When Na2(NO3)Cl (space group P2/c) is calculated with r²SCAN+rVV10, the formation energy is -1.3 eV per atom.
When β-lithium metatitanate (space group C2/c) is calculated with a learned potential, quasi-harmonic to first order, on a structure that the potential relaxed and DFT didn't, the mean linear thermal expansion at 300 K by a learned potential is 21.1 10⁻⁶/K, the mean Grüneisen parameter at 300 K by a learned potential is 2.03 and the thermal pressure coefficient at 300 K by a learned potential is 7.10 MPa/K. Experimentally, Li2TiO3 (alloy, Fm-3m) has a linear thermal expansion coefficient of 21.7 10⁻⁶/K (300 to 1000 K, linear fit of cell volume against temperature).
When Ag$_{3}$RbTeSe (space group C2/m) is calculated with r²SCAN+rVV10, the density is 6.45 g/cm³, the energy above competing phases is 18 meV/atom and the cohesive energy is 3.05 eV/atom.
When spinel MgRh2O4 (space group Fd-3m) (temperature: 300) is calculated with Boltzmann equation in r²SCAN, the mean lattice thermal conductivity in r2SCAN at 300 K is 55.9 W/(m K), the lattice thermal conductivity in its worst direction at 300 K by the Boltzmann equation in r2SCAN is 55.93 W/(m K), the ratio of the best direction's lattice thermal conductivity to the worst's at 300 K by the Boltzmann equation in r2SCAN is 1.00, the mean width of the phonons, as a share of their frequency, at 300 K by the Boltzmann equation in r2SCAN is 0.5 % and the share of the lattice thermal conductivity that is tunnelling between modes at 300 K by the Boltzmann equation in r2SCAN is 1 %.
When LiSb$_{2}$ (space group Fm-3m) is calculated with r²SCAN, the volume is 24 Å³ per atom.
We ran r²SCAN+rVV10 on Li2Si6O13 (space group P-1) and found that its volume is 13 Å³ per atom.
We ran r²SCAN on LiSrAs (space group P-6m2) and found that its formation energy is -1.1 eV per atom.
We ran GGA-PBE on KMg4As3 (space group R-3m) and found that its density is 2.91 g/cm³, its energy above competing phases is 11 meV/atom and its cohesive energy is 2.62 eV/atom.
When NbS2Cl2 (space group C2/m) is calculated with r²SCAN+D4, the density is 3.44 g/cm³ and the energy above competing phases is -49 meV/atom. Experimentally, it has a density of 3.45 g/cm³ (monoclinic, X-ray density).
We ran r²SCAN+rVV10 on AcCsSe$_{2}$ (space group R-3m) and found that its density is 5.63 g/cm³, its energy above competing phases is -100 meV/atom and its cohesive energy is 4.61 eV/atom.
When Ru$_{2}$Y$_{7}$N$_{4}$ (space group I4/mmm) is calculated with r²SCAN+rVV10, the formation energy is -1.4 eV per atom.
We ran HSE on manganosite (manganese monoxide) and found that its computed band gap is 3.0 eV. Experimentally, it has a band gap of 3.6 eV.